Computed values

Q: What does r2SCAN give for a substitutional W impurity at the Hf site (WHf) in Hf2CN (#166) (1 out of 14)?
A: The substitutional energy is 3.13 eV.

Task: estimate the PBE result for SnSi3Ge4 (#156).
Answer: D(E) averaged from about 0.4 eV below to about 0.4 eV above EF 0.096 states/eV per atom

Task: estimate the PET-OMat-S (machine-learned potential) result for a neutral Ga vacancy (site 1 of 3) in Ga3AlSb4 (R3m) (32-atom cell, from the pure elements).
Answer: energy of formation 1.99 eV

Q: What does HSEsol give for Ba2ZrSnO6 (#225)?
A: The calculated energy band gap is 5.29 eV.
Measurements on BaZr0.5Sn0.5O3 (alloy, Pm-3m) find a band gap of 4.2 eV (UV-vis diffuse reflectance at room temperature).

Task: estimate the EAM (force field) result for FeMo2Ni2 (#12) (remark: not the ground state).
Answer: polycrystalline transverse sound velocity 2.681 km/s and Debye temperature from elastic constants 376.7 K

Task: estimate the HSE06 result for the (1 0 0) face of BaCdPF (#129) (thickness t = 8.7 Å).
Answer: calculated energy band gap 1.78 eV

Q: What does HSE06@PBE give for a 2D form of BiSbI6 (#146) (2 monolayers)?
A: The calculated lowest direct bandgap is 2.868 eV.

Task: estimate the PBE result for Bi substituting for Ti (site 1 of 2) in HfZrTi2S8 (Pm) (1 in 4).
Answer: calculated largest energy gap near the Fermi level 0.722 eV and calculated E_LUMO − E_HOMO 0.000 eV

Task: estimate the r2SCAN result for the (11-20) face of BeZn2SSe2 (#156) (thickness t = 7.6 Å).
Answer: mean nearest-neighbour distance 2.242 Å, film thickness (nucleus to nucleus) 6.454 Å and shortest nearest-neighbor distance 2.069 Å

Task: estimate the PBE result for the (10-10) face of NbReSi (#189) (thickness t = 6.0 Å).
Answer: D(E) averaged from about 0.2 eV below to about 0.2 eV above EF 1.015 states/eV per atom

Q: What does LDA give for a substitutional N impurity at the O site (NO) (next to 1 Ir and 2 Pt) in IrPtO4 (#65) (1 out of 16)?
A: The D(E) averaged from about 0.4 eV below to about 0.4 eV above EF is 0.524 states/eV per atom.

Task: estimate the r2SCAN+rVV10 result for the (100) surface of RuB2 (Pmmn) (4.3 Å film) (remark: doubtful: it includes the strain energy of another functional's geometry).
Answer: surface formation energy 3.14 J/m^2

Task: estimate the PET-OMAD-S (machine-learned potential) result for Ga4AlAs5 (#44).
Answer: cell volume per atom 22.8 Å^3/atom

Task: estimate the HSE06@PBE result for the (1 0 0) face of monoclinic GaAlO3 (thickness t = 5.9 Å).
Answer: calculated energy band gap 5.00 eV
In the lab, GaAlO3 (alloy, R-3c) shows a band gap of 6.45 eV (film, XPS energy-loss onset).

Q: What does PBE+D3(BJ) give for MoReS2Se2 (#8)?
A: The formation energy from the elements is -0.57 eV per atom.

Task: estimate the r2SCAN result for the (0 0 1) face of fcc lanthanum metal (#225) (thickness t = 20.6 Å).
Answer: work function Φ 2.71 eV
As measured, La (P63/mmc) has a work function of 3.3 eV (value at 0 K).